## ordered Mg0.5Zn0.5O (space group #186), neutral Mg vacancy (V_{Mg}), simulation box of 32 atoms
DFT-HSE06 results
theoretical maximum gap around the Fermi energy: 2.023 eV
theoretical E_LUMO − E_HOMO: 0.690 eV
total magnetic moment per cell: 2 μ_B
maximum local spin moment: 0.575 μ_B
experiment: Mg0.5Zn0.5O (alloy, P63mc): band gap 4.5 eV (film)

## Sr6PtBi2 (space group #189)
DFT-PBEsol results
remark: without LO-TO splitting
highest Γ-point phonon frequency: 151 cm⁻¹

## Ba2VN3 (space group Cmce), P substituting for N (site 2 of 3), 1 in 12
DFT (LDA) results
theoretical maximum gap around the Fermi energy: 1.193 eV
theoretical E_LUMO − E_HOMO: 1.193 eV

## zircon-type lanthanum orthovanadate, H dopant on an O site (H_{O}), 12.5% H substitution
rSCAN results
remark: doubtful
theoretical maximum gap around the Fermi energy: 2.627 eV
experiment: LaVO4 (P21/c): optical gap 3.4 eV (roughly, from a Tauc plot that assumes an indirect gap, at room temperature, by diffuse reflectance, on a polycrystal)

## (010)-oriented Cs2SnHg2Te4 surface (space group #12), t_film = 9.4 Å
DFT-HSE06 results
theoretical band gap: 1.3 eV

## Cs2KNiF6 (space group Fm-3m)
PBEsol+DMFT results
maximum PM-phase persistent d-shell moment: 2.804 μ_B
largest instantaneous d-shell magnetic moment: 2.834 μ_B

## Bi2Sb2AsP3 (space group #8)
DFT-r2SCAN results
average bond length from As to its 6 closest atoms: 3.000 Å
average bond length from P to its 6 closest atoms: 2.983 Å

## (10-10)-oriented Hf2Zr7 surface (space group #189), t_film = 22.4 Å
WC results
remark: doubtful: it includes the strain energy of another functional's geometry
surface energy: 1.9 J m⁻²

## Ba2Sr8Mg (space group C2/m)
PET-MAD-S 1.6 (machine-learned potential) results
lowest zone-centre optic mode frequency (negative when imaginary): 38.12 cm⁻¹

## MnFe3Pt2Al6 (space group #107)
DFT-r2SCAN results
remark: doubtful: it relaxed to a cell whose proportions differ from the given one's by over 8%
E_form: -0.5 eV/atom

## CaYSc2Se4 (space group P2/m), Zr substituting for Ca, 1 in 4
DFT-PBEsol results
substitution energy: 1.8 eV

## Ga3Al5As4Sb4 (space group #160), S dopant on a Sb site (S_{Sb}) (site 4 of 4), on 1 of 12 sublattice sites
r²SCAN+rVV10 results
remark: doubtful: it includes the strain energy of another functional's geometry
substitution energy: -0.7 eV